Computed values

According to DFT-PBE, CdHgSTe in Pmm2 (+2% biaxial strain in the (001) plane) has a mean atomic volume of 32 A^3/atom.
At the PET-OMAD-S+D3(BJ) (machine-learned potential) level, Si2O3H2 in R-3 (+2.4% uniaxial strain along [0001]) shows an energy relative to the unstrained structure of 0.336 meV/atom and a σ_uniaxial (tensile > 0) of 0.395 GPa.
According to DFT-PBEsol, tetragonal WSi₂ (-1.5% biaxial strain in the (100) plane, other dimensions held) has a calculated energy gap of 0.0 eV. Experiment gives WSi2 (hexagonal, P6222) a band gap of 0.4 eV (film, resistivity vs temperature).
At the PBE+D3(BJ) level, HgZnS₂ in #186 shows a CBM effective mass of 0.07 m_0.
According to DFT-PBEsol, zinc-blende AlP has a relative permittivity εr (electronic contribution, averaged over directions) of 8.322, a mean long-wavelength refractive index of 2.885 and a birefringence Δn (ne − no) of 0.000. Experimentally, AlP (F-43m) has an electronic permittivity of 7.56 and a refractive index of 3 (zincblende, 300 K).
According to PET-MAD-S 1.6 (machine-learned potential), Cs4BaBr6 in R-3c (+3.6% uniaxial strain along [11-20]) has an energy relative to the unstrained structure of 1.796 meV/atom and a σ_uniaxial (tensile > 0) of 0.370 GPa.
At the PBE+D3(BJ) level, CuSnO₂ in #99 (at 2 GPa) shows a mean atomic volume of 14 A^3/atom.
According to DFT-PBEsol, Pb₂HfRuO₆ in #123 (remark: doubtful) has a density of electronic states g(E) within roughly 0.2 eV on either side of the Fermi level of 0.350 states/eV per atom, a spin polarization near the Fermi level of 0.29 % and a maximum local spin moment of 0.711 μB.
At the DFT (r2SCAN) level, BeTe in Fm-3m shows a B0 of 69 GPa. In the lab, BeTe (F-43m) shows a bulk modulus of 66.8 GPa.
At the DFT-PBEsol level, Sr6CN2Te in P4/mmm (remark: doubtful: the gap is so narrow that the bands may be crossed or inverted) shows a calculated direct band gap of 0.110 eV.
At the DFT-PBE level, Hf2HF in P-4m2 (at 6 GPa) shows a unit cell dimension a of 3.213 angstrom, a crystallographic density Dx of 11.53 g/cm^3, a mean nearest-neighbour distance of 2.018 angstrom and a ⟨d⟩ from the Hf site to its 2 NNs of 1.955 angstrom.
According to DFT (LDA), Mn2HfTiO6 in R3 has a unit cell dimension a of 5.126 angstrom, a c lattice constant of 13.96 angstrom, a crystallographic density Dx of 6.779 g/cm^3, a mean nearest-neighbour distance of 1.970 angstrom, a smallest first-neighbour distance of oxygen of 1.913 angstrom and a maximum distance from O to its first-shell neighbors of 2.217 angstrom.
At the PET-OMat-S (machine-learned potential) level, IrTiSi₂ in #31 shows a min. optical phonon freq. at Γ (imag. as negative) of 98.29 cm⁻¹.
According to DFT (r2SCAN), RuCo₂Ni₂Si₁₀ in #160 (+3.6% biaxial strain in the (0001) plane, other dimensions held) has a calculated energy gap of 0.0 eV.
According to hybrid DFT (HSE06), LiH4CoO4 in P-1 has a calculated direct band gap of 4.363 eV.
At the BLYP level, La₂Sb in #139 (-1% biaxial strain in the (001) plane) shows a density of electronic states g(E) within roughly 0.2 eV on either side of the Fermi level of 1.399 states/eV per atom.
At the DFT (LDA) level, CoGe₂ in #64 (at 4 GPa) shows a density of electronic states g(E) within roughly 0.4 eV on either side of the Fermi level of 0.382 states/eV per atom.
At the MACE-MPA-0+D3(BJ) (machine-learned potential) level, Ga₂PAs in #156 (+2.4% biaxial strain in the (0001) plane, other dimensions held) shows an energy relative to the unstrained structure of 14.35 meV/atom and an average in-plane normal stress (+ tensile, − compressive) of 4.201 GPa.
At the Stillinger-Weber (force field) level, zinc-blende ZnS in F-43m (+3.6% shear strain between [001] and [110]) shows an energy relative to the unstrained structure of 1.984 meV/atom and a stress in shear of 0.926 GPa.
At the DFT (r2SCAN) level, Li₂O in #225 (at 4.5 GPa) shows a unit cell dimension a of 4.506 angstrom, a crystallographic density Dx of 2.168 g/cm^3, a mean nearest-neighbour distance of 1.951 angstrom, a smallest first-neighbour distance of lithium of 1.951 angstrom, a maximum distance from Li to its first-shell neighbors of 1.951 angstrom and a volume strain εV of -4.273 %. Experiment gives Li2O (CaF2 type, Fm-3m) at ambient pressure a density of 2.013 g/cm³. Experiment gives Li2O (anti-fluorite, Fm-3m) at ambient pressure a = 4.611 Å (298 K).
At the GFN1-xTB (tight binding) level, graphite (C) in #194 (+0.5% biaxial strain in the (0001) plane) shows an energy relative to the unstrained structure of 1.974 meV/atom and an average in-plane normal stress (+ tensile, − compressive) of 7.310 GPa.
At the PET-OMAD-S (machine-learned potential) level, AuAgCu2 in P4/mmm shows a mean atomic volume of 14 A^3/atom.
At the DFT-PBE level, Ag9InSnSb in P4mm (+2.4% uniaxial strain along [110], other dimensions held) shows a mean nearest-neighbour distance of 2.996 angstrom, a smallest first-neighbour distance of silver of 2.996 angstrom and a maximum distance from Ag to its first-shell neighbors of 3.091 angstrom.
According to r2SCAN+rVV10, 1T-VS2 in P-3m1 (on the lattice of TiS2) has a min. optical phonon freq. at Γ (imag. as negative) of -95.69 cm⁻¹.
According to DFT (r2SCAN), BP in #216 (on the lattice of BAs) (remark: without LO-TO splitting) has a maximum zone-center phonon frequency (no LO-TO splitting) of 695 cm⁻¹. In experiments on unstrained BP (zinc blende, F-43m), the highest zone-centre phonon is 794 cm⁻¹ (300 K, Raman scattering).
According to PBE+D3(BJ), Sn₃S₄Se₂ in #12 (C2/m order with 44% unlike pairs) has a calculated direct band gap of 0.941 eV.
At the PBE+D2 level, a two-dimensional crystal of MnTiCl₆ (+1.2% biaxial strain in its plane) shows an electron affinity χ of 5.6 eV.
According to DFT-PBEsol, L12 MnNi₃ has a DOS at the Fermi level of 1.074 states/eV per atom, a Fermi velocity averaged over the Fermi surface of 2.316 10⁵ m/s, a spin polarization near the Fermi level of 4.64 % and a maximum local spin moment of 3.060 μB. Experiment gives it an ordered moment of 3.18 μB (for Mn, ordered alloy, average Mn moment).
According to DFT-PBEsol, B₂AlP₂As in #156 (+2.4% uniaxial strain along [0001], other dimensions held) has a calculated energy gap of 0.2 eV.
According to DFT-PBE, TiRuNi₂Si₈ in #65 (remark: doubtful: it includes the strain energy of another functional's geometry) has a formation energy per atom of -0.3 eV per atom.
According to DFT-PBEsol, LaYAl₂O₆ in #155 (-1.2% biaxial strain in the (0001) plane) (remark: without LO-TO splitting) has a maximum zone-center phonon frequency (no LO-TO splitting) of 779 cm⁻¹.
According to MACE-MPA-0+D3(BJ) (machine-learned potential), rutile-type ZrO₂ (-1% biaxial strain in the (001) plane) has an energy relative to the unstrained structure of 2.584 meV/atom and an average in-plane normal stress (+ tensile, − compressive) of -3.183 GPa.